Crystal  Symmetry  System  Method  Average volume per atom [Å³/atom]  expt.
B1 ZrN  -  (111) biaxial strain, ε = -2.4%  AM05  11  unstrained ZrN (Fm-3m): volume = 11.99 Å³/atom (diffraction)
B19 TiPd  Pmma  -1.2% biaxial strain in the (100) plane  DFT (PBEsol)  15  unstrained TiPd (Pm-3m): volume = 16.08 Å³/atom (diffraction)
Ra₂ZnSeO₆  Fm-3m  -  AM05+U  13  -
ordered Hf₀.₅Zr₀.₅GeO₄  I-4  -  BEEF-vdW  11  -
K₂AuH₅  I4mm  -  PBEsol+D3  16  -
GePTe3  R-3  -1.5% biaxial strain in the (0001) plane  DFT-LDA  27  -
GaS  R3m  +1.5% biaxial strain in the (0001) plane  r2SCAN+D3(BJ)  22  unstrained GaS (P63/mmc): volume = 21.57 Å³/atom (diffraction)
InGa₅As₆  P-4m2  -  GFN1-xTB (tight binding)  24  -